SrZrO3 (R3c) by LDA (remark: doubtful) → average volume per atom 13.4 Å³ per atom; vs measured: SrZrO3 (Pnma): volume = 13.79 Å³/atom (diffraction)
Ba2DyBiO6 (Fm-3m), pressure: 6 GPa by PBEsol → average volume per atom 15.2 Å³ per atom; vs measured: Ba2DyBiO6 (Fm-3m) at ambient pressure: volume = 15.81 Å³/atom (diffraction)